First-principles data

When bulk Sn (α, Fd-3m) is measured, the band gap is 0.0 eV (300 K). According to r²SCAN, the (111) surface of Sn (space group Fm-3m) (8.2 Å film) has a theoretical band gap of 0.00 eV. According to HSE03, an ilmenite-type nickel(II) titanate(10-11) slab (8.4-Å-thick slab) has a theoretical band gap of 3.30 eV. According to PBE0, a monoclinic YSc2N3(010) slab (space group C2/m, No. 12) (9.9-Å-thick slab) has a theoretical band gap of 2.26 eV. According to r²SCAN, a (11-20) slab of CoNiGeSi3 (around 8 angstroms thick, outermost cobalt swapped out for platinum) has a theoretical band gap of 0.00 eV. As measured, bulk LaNi2Ge2 (I4/mmm) has a band gap of 0 eV (a metal, no gap). At the GGA-PBEsol level, a tetragonal LaNi2Ge2(100) slab (space group I4/mmm, No. 139) (6.2-Å-thick slab) shows a theoretical band gap of 0.00 eV. According to LDA, a L21 NbRu2Al(110) slab (4.3-Å-thick slab) has a theoretical band gap of 0.00 eV. According to HSE06@PBE, GeSiO4 (space group C2221) has a theoretical band gap of 6.12 eV. At the LDA level, the (100) surface of Sc2Ni2Sn (space group P4/mbm) (10.5 Å film) shows a theoretical band gap of 0.00 eV. In experiments on GaS (beta-GaS, hexagonal layered, P63/mmc), the band gap is 2.44 eV (few layers, 10.3 nm, spectroscopic imaging ellipsometry). At the HSE level, a 2D form of 2H-gallium(II) sulfide (4-layer slab) shows a theoretical band gap of 2.50 eV. According to GGA-PBEsol, an orthorhombic Ga3Al2AsSb4(100) slab (space group Imm2, No. 44) (8.6-Å-thick slab) has a theoretical band gap of 0.47 eV. According to HSE, a monoclinic GeSi2N4(010) slab (space group P2_1/m, No. 11) (5.9-Å-thick slab) has a theoretical band gap of 2.84 eV. According to LDA, Cu3ZrZn2 (space group P-3m1) has a theoretical band gap of 0.00 eV. At the PBE0+D3(BJ)-ATM level, rhombohedral Li4AgCuSb2 (space group R3m, No. 160) shows a theoretical band gap of 1.49 eV. At the GGA-PBEsol level, a monoclinic PdNi5(100) slab (space group C2/m, No. 12) (15.1-Å-thick slab) shows a theoretical band gap of 0.00 eV. According to LDA, a monoclinic Ga5P2As2Sb(010) slab (space group Cm, No. 8) (8.0-Å-thick slab) has a theoretical band gap of 0.90 eV. According to HSE, a trigonal Ga2AlAs3(11-20) slab (space group P3m1, No. 156) (8.0-Å-thick slab) has a theoretical band gap of 1.68 eV.